DFT results

PBE+D3(BJ) gives a (110) surface slab of Cl1 Cu1 (thickness ~9 Å, F replacing the outermost Cl atoms) a valence band maximum below the vacuum level of 4.75 eV. In experiments on ZnS (phase not stated), the ionisation energy is 7.5 eV. DFT (LDA) predicts that 6H-ZnS(10-10) (7.8 Å slab) has a valence band maximum below the vacuum level of 5.26 eV. Experiment gives GaSe (P-6m2) an ionisation energy of 5.4 eV (ultraviolet photoemission in ultrahigh vacuum). r2SCAN+D3(BJ) gives a 2D sheet of epsilon-GaSe (3-layer-thick film) a valence band maximum below the vacuum level of 5.54 eV. PBE+D3(BJ) predicts that Ge2 N2 O1(010) in Cmc21 (8.8 Å slab) has a valence band maximum below the vacuum level of 6.58 eV. Measurements on AlSb (phase not stated) find an ionisation energy of 5.22 eV (photothreshold). DFT-PBEsol predicts that wurtzite AlSb(11-20) (8.7 Å slab) has a valence band maximum below the vacuum level of 5.12 eV. PBE+D3 gives Ge1 Si3 Sn2(11-20) in P3m1 (8.3 Å thick hydrogen-passivated film) a valence band maximum below the vacuum level of 4.64 eV. DFT-PBEsol gives a sheet of MoS2 a valence band maximum below the vacuum level of 5.99 eV. r2SCAN+D3(BJ) predicts that a 2D sheet of Bi2 Se1 Te2 in R-3m (1 monolayer) has a valence band maximum below the vacuum level of 5.58 eV. DFT-PBE gives Hf1 O4 Sn1(100) in Cmmm (13.7 Å slab) a valence band maximum below the vacuum level of 7.46 eV. PBE+D4 predicts that Cd1 Te2 Zn1(11-20) in P3m1 (4.5 Å slab) has a valence band maximum below the vacuum level of 5.60 eV. DFT-PBEsol predicts that Al2 As3 Ga4 Sb3(010) in Cm (6.3 Å slab) has a valence band maximum below the vacuum level of 4.86 eV. DFT-r2SCAN predicts that layered alpha-LiAlO2(11-20) (8.4 Å slab) has a valence band maximum below the vacuum level of 6.09 eV.